{"formula": "K2CdSiSe4", "sg": "I-4, #82", "xc": "HSE06 hybrid DFT", "computed energy band gap [eV]": 3.00}
{"formula": "Sc2CdSi2", "sg": "P4/mbm, #127", "xc": "PET-OMAD-S (machine-learned potential)", "Hill shear modulus [GPa]": 53.99, "E_VRH [GPa]": 135.6, "C11 [GPa]": 144.0, "C12 [GPa]": 63.47, "C13 [GPa]": 73.76, "C33 [GPa]": 123.6}
{"formula": "NiCuAl2", "sg": "I-4m2, #119", "xc": "MACE-MPA-0 (machine-learned potential)", "C11 [GPa]": 158.7, "C12 [GPa]": 165.4, "C13 [GPa]": 90.09, "C33 [GPa]": 230.5, "C44 [GPa]": 65.66}
{"formula": "ReVS3Se", "sg": "P3m1, #156", "xc": "rVV10", "formation energy from the elements [eV atom⁻¹]": -0.62}
{"formula": "CsCl-type CoSi", "sg": "Pm-3m", "xc": "MVS", "D(E) averaged from about 0.2 eV below to about 0.2 eV above E_F [states/eV per atom]": 0.707, "mean Fermi speed [10⁵ m/s]": 2.314, "spin polarization around the Fermi energy [%]": -71.57, "largest atomic spin magnetic moment [μ_B]": 0.809}
{"formula": "half-Heusler ScPtSb", "sg": "F-43m, #216", "case": "(110)-plane biaxial strain: -3%, cell clamped out of plane", "xc": "r2SCAN meta-GGA", "average nearest-neighbour interatomic distance [angstrom]": 2.679, "min. Sc–1NN distance [angstrom]": 2.678, "maximum first-shell bond length around scandium [angstrom]": 2.718}
{"formula": "ZrTi2HfO8", "sg": "Cmmm, #65", "xc": "GGA-PBEsol", "remark": "without LO-TO splitting", "highest optical phonon frequency at Γ [1/cm]": 792}
{"formula": "Hf3Se5Te", "sg": "R3, #146", "xc": "r2SCANh", "computed energy band gap [eV]": 1.05}
{"formula": "MgCdZn2O4", "sg": "I-42m, #121", "xc": "GGA-PBEsol", "computed energy band gap [eV]": 0.81}
{"formula": "BaPbNb2O6", "sg": "Fm-3m", "case": "at 7.5 GPa", "xc": "DFT-LDA", "D(E) averaged from about 0.2 eV below to about 0.2 eV above E_F [states/eV per atom]": 0.278}
{"formula": "m-hafnia", "case": "-3.6% uniaxial deformation along [100], cell otherwise fixed", "expt.": "unstrained HfO2 (monoclinic, P21/c): smallest direct gap 5.61 eV (powder, 300 K, diffuse reflectance)", "xc": "GGA-PBEsol", "computed smallest direct gap [eV]": 4.162}
{"formula": "TiMoNiAu", "sg": "P4mm, #99", "xc": "SevenNet-l3i5 (machine-learned potential)", "volume [Å^3/atom]": 15.4}